Calculated properties

Compound & Symmetry & Case & experiment & Method & Volume per atom [Å3/atom] \\
\hline
stannic sulfide & R$\bar{3}$m, #166 & - & - & r2SCAN+rVV10 & 23.3 \\
diarsenic triselenide & P$\bar{3}$m1, #164 & - & As2Se3 (P21/c): volume = 25.93 Å³/atom (diffraction) & LDA & 22.1 \\
ZnInAsSe & R3m, #160 & under biaxial strain of +1% in the (0001) plane & - & PBEsol+D3 & 25.6 \\
Zn$_2$SnSiP$_4$ & I$\bar{4}$, #82 & - & - & PBEsol & 20.4 \\
Al$_3$PSb$_2$ & I$\bar{4}$m2, #119 & under biaxial strain of +1% in the (110) plane & - & r2SCAN & 26.5 \\
Ba$_2$SeS$_2$ & Cmc2$_1$, #36 & - & - & WC & 29.2 \\
Si4GeSn3 & P2 & +1.2% uniaxial strain along [001] & - & AM05 & 25.7 \\
Sc$_6$Sn$_2$O & Fm$\bar{3}$m, #225 & - & - & r2SCAN & 19.9 \\
Ag3Co3Se5S & Cm & - & - & r2SCAN & 19.6 \\
BaIn$_2$Ga$_2$ & I4/mmm, #139 & P = 2 GPa & - & PBEsol & 24.2 \\
ordered CdSe$_{0.75}$Te$_{0.25}$ & R$\bar{3}$m, #166 & - & - & r2SCAN & 24.2 \\
iron monosulfide & P4/nmm, #129 & uniaxial strain ε = -2% along [100] & unstrained FeS (P4/nmm): volume = 17.03 Å³/atom (298 K, diffraction) & HSE06+D3(BJ) & 14.7 \\
BaCd2C3N6 & C2/m & - & - & MS0 & 15.3 \\
wurtzite-derived Mg$_2$PN$_3$ & - & - & volume = 10.87 Å³/atom (diffraction) & LDA & 10.6 \\
MgMnPt2 & Pmmm & at 4.5 GPa & - & HSE12 & 15.0 \\
HgIn2Te4 & P-42m & - & HgIn2Te4 (I-4): volume = 33.81 Å³/atom (diffraction) & r2SCAN+D3(BJ) & 35.4 \\
Tl$_3$NbO$_4$ & Imm2, #44 & P = 6 GPa & - & PBEsol & 17.8 \\
La$_6$Zn$_4$AlSi & I4/mmm, #139 & - & - & r2SCAN+SOC & 26.5 \\
Li$_3$Ga & Fm$\bar{3}$m, #225 & - & - & HSE12s & 16.2 \\
Cs2VOF5 & I4mm & - & - & PBEsol & 19.8 \\
In4GaAs4Sb & I-4m2 & +0.75% biaxial strain in the (001) plane & - & PET-OMAD-S (machine-learned potential) & 28.5 \\
FeRhCoSi & F$\bar{4}$3m, #216 & - & - & HSE12s & 12.4 \\
Ba$_6$ZrSe$_5$S$_3$ & Fmm2, #42 & - & - & vdW-DF3-opt1 & 34.5 \\
Li$_2$MgGeSe$_2$S$_2$ & C2, #5 & - & - & B3PW91 & 22.8 \\